Calculated properties

RhSn2 [I4/mcm, No. 140] was studied in PBE+D3, where its formation energy equals -0.44 eV per atom. Within PBE+D3, Na3Li(SO4)2·6H2O [R3c, No. 161] is found to have a formation energy of -1.43 eV per atom. Measurements on Li4GeS4 (Pnma) find a volume of 18.59 Å³/atom (diffraction). Li4GeS4 [Pnma, No. 62] was studied in optB88-vdW, where its volume equals 18.6 Å³ per atom. Within DFT-LDA, ordered scheelite-type Bi3FeMo2O12 (remark: in its own antiferromagnetic order) is found to have a net magnetic moment of 0.00 μB per atom. As measured, ScF3 (Pm-3m) has a refractive index of 1.4 (single crystal, refractometry at 589 nm). ScF3 [Pm-3m] was studied in r2SCANh (remark: of the electrons alone, at long wavelengths), where its refractive index equals 1.43 and its birefringence equals 0.000. Na2In2GeSe6 [Cc, No. 9] was studied in DFT (PBE), where its lattice constant a equals 12.838 Å, its lattice constant b equals 8.413 Å, its lattice constant c equals 13.115 Å and its cell angle β equals 108.53 degrees. In the lab, Rb2S (Fm-3m) shows a formation enthalpy of -83.2 kcal/mol (298 K). Within r2SCAN0, antifluorite Rb2S [Fm-3m] is found to have a formation energy of -1.24 eV per atom. Experiment gives MnSO4 (Cmcm) a = 5.267, b = 8.046, c = 6.848 Å (diffraction, on the paper's own axes). Within LAK, alpha-MnSO4 is found to have a lattice constant a of 5.287 Å, a lattice constant b of 8.087 Å and a lattice constant c of 6.836 Å. In experiments on FeSiO3 (Pbca), the volume is 10.94 Å³/atom (diffraction). FeSiO3 [Pbca] was studied in PBE0, where its volume equals 11.2 Å³ per atom. When Re2P (Pnma) is measured, the volume is 13.62 Å³/atom (diffraction). Within BEEF-vdW, Re2P [Pnma, No. 62] is found to have a volume of 13.8 Å³ per atom. Within GLLB-SC, K2AgIn3Se6 [C2/c] (on the r2SCAN+rVV10 structure) is found to have a calculated band gap of 2.50 eV. When ZrAg (P4/nmm) is measured, a = 3.47 Å (TiCu type (B11)). B11 ZrAg [P4/nmm, No. 129] was studied in HSE06+D3, where its lattice constant a equals 3.418 Å and its lattice constant c equals 6.494 Å.